With r²SCAN+rVV10, we obtain for CaLaO2(O2) (space group Cm) an E<sub>form</sub> of -2.6 eV per atom.
Calculations on LiCdPS4 (space group I-4) with r2SCAN yield a magnetization M of 0.0 μB/atom.
In the lab, SnCdP2 (I-42d) shows a band gap of 1.16 eV (chalcopyrite, 300 K, direct, undoped). Calculations on SnCdP<sub>2</sub> chalcopyrite with r²SCAN+rVV10 yield a calculated VBM–CBM gap of 0.8 eV.
As measured, CuSe2 (Pnnm) has a volume of 19.43 Å³/atom (diffraction). Calculations on CuSe2 (space group Pa-3) with r2SCAN yield a mean atomic volume of 19 Å^3/atom.
With PBEsol, we obtain for rhombohedral VTiH<sub>4</sub> (space group R-3m) a mean atomic volume of 6 Å^3/atom.
Calculations on monoclinic Cr<sub>2</sub>Ag<sub>5</sub>F<sub>12</sub> (space group C2/m) with r²SCAN+U yield a mean atomic volume of 14 Å^3/atom.
With OFR2, we obtain for orthorhombic OsMn<sub>3</sub>V<sub>4</sub> (space group Pmmm) a magnetization M of 0.0 μB/atom.
Calculations on Li3BO3 (space group P21/c) with r²SCAN+rVV10 yield a bulk modulus B<sub>0</sub> of 83 GPa.